Calculated properties

CeZrSbO6 in P312, No. 149
functional: SevenNet-l3i5 (machine-learned potential)
lowest optical phonon at the zone centre (negative if imaginary): 88.97 cm⁻¹

cubic monocalcium silicate perovskite in Pm-3m, No. 221, -1.5% uniaxial strain along [001]
functional: DFT-PBEsol
volume: 9 Å³/atom
experimental value: unstrained CaSiO3 (P-1): volume = 12.56 Å³/atom (diffraction)